Calculated properties

RbN2 [I4/mmm] | LDA (remark: without LO-TO splitting) | highest zone-center phonon: 1952 cm⁻¹
Al<sub>2</sub>Ga<sub>3</sub>As<sub>4</sub>Sb [R3m, No. 160] | PBEsol (remark: without LO-TO splitting) | highest zone-center phonon: 377 cm⁻¹
half-Heusler CoTiSb [F-43m, No. 216], +2.4% uniaxial strain along [110], other dimensions held | PBEsol (remark: without LO-TO splitting) | highest zone-center phonon: 256 cm⁻¹; vs experiment: unstrained CoTiSb (half-Heusler, F-43m): highest zone-centre phonon = 264 cm⁻¹ (300 K, Raman spectroscopy)
Al<sub>2</sub>In<sub>3</sub>NP<sub>4</sub> [R3m, No. 160] | PET-OMAD-S (machine-learned potential) (remark: without LO-TO splitting) | highest zone-center phonon: 684 cm⁻¹
ZrHfGe<sub>2</sub>O<sub>8</sub> [P-4m2, No. 115] | SevenNet-l3i5 (machine-learned potential) (remark: without LO-TO splitting) | highest zone-center phonon: 718 cm⁻¹
h-BN | LDA (remark: without LO-TO splitting) | highest zone-center phonon: 1423 cm⁻¹; vs experiment: highest zone-centre phonon = 1366 cm⁻¹ (hexagonal, AA' stacking, Raman spectroscopy)
cubic SrF<sub>2</sub> | rSCAN (remark: doubtful; without LO-TO splitting) | highest zone-center phonon: 292 cm⁻¹; vs experiment: highest zone-centre phonon = 383 cm⁻¹ (fluorite, 300 K)
TiSiO<sub>4</sub> [Cmmm, No. 65], +2.4% uniaxial strain along [100], other dimensions held | PBE (remark: without LO-TO splitting) | highest zone-center phonon: 812 cm⁻¹
NiCo<sub>2</sub>Rh [Pmm2, No. 25] | PET-OMat-S (machine-learned potential) (remark: without LO-TO splitting) | highest zone-center phonon: 273 cm⁻¹
Ca2Hg3Sn [R-3m] | SevenNet-0 (machine-learned potential) (remark: without LO-TO splitting) | highest zone-center phonon: 106 cm⁻¹
ZnOsYLu [F-43m, No. 216] | PBE (remark: without LO-TO splitting) | highest zone-center phonon: 192 cm⁻¹
half-Heusler LiZnAs [F-43m] | PBE (remark: without LO-TO splitting) | highest zone-center phonon: 316 cm⁻¹
GaInCu<sub>2</sub>O<sub>4</sub> [P-3m1, No. 164], -2.4% uniaxial strain along [1-100] | MACE-MPA-0 (machine-learned potential) (remark: without LO-TO splitting) | highest zone-center phonon: 659 cm⁻¹
alpha-PbO [P4/nmm], -1.5% biaxial strain in the (001) plane | rev-vdW-DF2 (remark: without LO-TO splitting) | highest zone-center phonon: 418 cm⁻¹
B<sub>3</sub>AlP<sub>2</sub>As<sub>2</sub> [Cm, No. 8] | PET-OMat-S (machine-learned potential) (remark: without LO-TO splitting) | highest zone-center phonon: 709 cm⁻¹
rhombohedral CrCl<sub>3</sub> | rVV10 (remark: without LO-TO splitting) | highest zone-center phonon: 351 cm⁻¹
Hf<sub>2</sub>EuBaO<sub>6</sub> [P4/mmm, No. 123] | PET-OMat-S (machine-learned potential) (remark: without LO-TO splitting) | highest zone-center phonon: 787 cm⁻¹
BiHgCa [F-43m, No. 216], on the lattice of CaAuBi | PET-MAD-S 1.6 (machine-learned potential) (remark: without LO-TO splitting) | highest zone-center phonon: 167 cm⁻¹
PbSiCSn [P3m1, No. 156] | MACE-MPA-0 (machine-learned potential) (remark: without LO-TO splitting) | highest zone-center phonon: 607 cm⁻¹
Pt<sub>3</sub>Pd<sub>3</sub>GeSi<sub>2</sub> [P-6, No. 174] | MACE-MPA-0 (machine-learned potential) (remark: without LO-TO splitting) | highest zone-center phonon: 335 cm⁻¹
AlAuTe<sub>2</sub> [P-3m1, No. 164] | r2SCAN (remark: without LO-TO splitting) | highest zone-center phonon: 236 cm⁻¹
SnZn<sub>4</sub>Se<sub>5</sub> [R-3m, No. 166] | MACE-MPA-0 (machine-learned potential) (remark: without LO-TO splitting) | highest zone-center phonon: 172 cm⁻¹
Ru5CuAl6 [Cmmm] | PET-OMAD-S (machine-learned potential) (remark: without LO-TO splitting) | highest zone-center phonon: 388 cm⁻¹
Ga<sub>5</sub>BAsSb<sub>5</sub> [Pmm2, No. 25] | PET-OMat-S (machine-learned potential) (remark: without LO-TO splitting) | highest zone-center phonon: 467 cm⁻¹
Na<sub>3</sub>P [Fm-3m, No. 225], on the lattice of Na3As | PBEsol (remark: without LO-TO splitting) | highest zone-center phonon: 183 cm⁻¹
AuAgLi<sub>3</sub>Cl<sub>5</sub> [Imm2, No. 44] | PBE+D3(BJ) (remark: without LO-TO splitting) | highest zone-center phonon: 313 cm⁻¹
Bi<sub>4</sub>Cr<sub>2</sub>CaSr [P4mm, No. 99] | SevenNet-0 (machine-learned potential) (remark: not the ground state; without LO-TO splitting) | highest zone-center phonon: 139 cm⁻¹
4H-Ge, -1% biaxial strain in the (0001) plane | PBEsol (remark: without LO-TO splitting) | highest zone-center phonon: 293 cm⁻¹; vs experiment: unstrained Ge (diamond, Fd-3m): highest zone-centre phonon = 300.6 cm⁻¹ (Raman)
ZnCd<sub>3</sub>F<sub>8</sub> [Cmmm, No. 65] | SevenNet-l3i5 (machine-learned potential) (remark: without LO-TO splitting) | highest zone-center phonon: 443 cm⁻¹
Zn<sub>2</sub>MgSe<sub>3</sub> [P3m1, No. 156] | PBEsol (remark: without LO-TO splitting) | highest zone-center phonon: 309 cm⁻¹
3R-MoSSe, +2% uniaxial strain along [11-20], other dimensions held | PBE+D3(BJ) (remark: without LO-TO splitting) | highest zone-center phonon: 432 cm⁻¹; vs experiment: MoSSe (P3m1): highest zone-centre phonon = 442 cm⁻¹ (film, 1 layer, 10 K, Raman)
NbAlO<sub>4</sub> [P-4m2, No. 115], at 5 GPa | PET-OMAD-S (machine-learned potential) (remark: without LO-TO splitting) | highest zone-center phonon: 740 cm⁻¹